Simulation summary

Formula	Space group	experiment	Functional	Reuss bulk modulus KR at 300 K (r2SCAN) [GPa]
Ca2PbZrO6	P-1	-	r²SCAN, Reuss's bound at 300 K	117.6
Au₃Ti₄W₈	#139	-	r²SCAN, Reuss's bound at 300 K	216.4
ThB4O8	C2/c	-	r²SCAN, Reuss's bound at 300 K	157.7
cubic niobium carbide	-	bulk modulus 320 GPa (298 K, isothermal)	r²SCAN, Reuss's bound at 300 K	300.8
nickel oxide (NiO)	#225	bulk modulus 190 GPa (rocksalt)	r²SCAN, Reuss's bound at 300 K	207.1
manganese dioxide (MnO₂)	#61	MnO2 (phase not stated): bulk modulus 340 GPa (polycrystal, adiabatic, Birch-Murnaghan fit, initial density 4.31 g/cm3, shock-wave Hugoniot)	r²SCAN, Reuss's bound at 300 K	208.8
iron vanadate (FeVO₄)	#215	FeVO4 (P2/c): bulk modulus 174 GPa (high-pressure powder XRD)	r²SCAN, Reuss's bound at 300 K	174.7
rock-salt barium oxide	#225	bulk modulus 74.06 GPa (298 K, isothermal)	r²SCAN, Reuss's bound at 300 K	71.5
DyO₄Pa	#141	-	r²SCAN, Reuss's bound at 300 K	205.8
Be₂MgN₂	#164	-	r²SCAN, Reuss's bound at 300 K	187.0
MoSc₂Si₂	#127	-	r²SCAN, Reuss's bound at 300 K	126.3
Ge₄Hf₈PdTe₈	#166	-	r²SCAN, Reuss's bound at 300 K	53.5